formula; symmetry; functional; remark; result; expt.
rhombohedral Bi; R-3m, rhombohedral; BLYP; doubtful: it relaxed to a cell whose proportions differ from the given one's by over 8%; volume 41.8 Å³/atom; volume = 35.07 Å³/atom (78 K, diffraction)
ordered MgSe0.5Te0.5; Pmn2_1, orthorhombic; PBEsol+D3; -; formation energy -1.01 eV/atom; -
CuGaSe2; Cm, monoclinic; LDA; -; "density 5.722 g/cm³; mean distance to the nearest neighbour 2.350 Å"; CuGaSe2 (chalcopyrite, I-42d): density = 5.56 g/cm³
ScNi2; Fd-3m, cubic; SevenNet-l3i5 (machine-learned potential); without LO-TO splitting; highest zone-center phonon 306 cm-1; -